Computed values

## nickel tantalum sulfide NiTa₂S₆ (space group C2/m, no. 12), 2D sheet, 2 layers
HSE06+D3(BJ) results
remark: doubtful
calculated minimum direct band gap: 0.780 eV

## monazite-type PbSeO₄(001), 10.5 Å film
HSE results
calculated minimum direct band gap: 5.124 eV
expt.: bulk PbSeO4 (P21/c): band gap 4.3 eV (powder, diffuse reflectance)

## Sr₃SiO(001) (space group Pnma, no. 62), 14.1 Å film
mBEEF results
calculated minimum direct band gap: 0.278 eV
expt.: Sr3SiO (Pnma): optical gap 0.84 eV (from a Tauc plot for a direct gap, at room temperature, by diffuse reflectance, on a pressed powder)

## Cd₂ZnS₂Te(010) (space group Cm, no. 8), 8.3 Å film
HSE results
calculated minimum direct band gap: 2.639 eV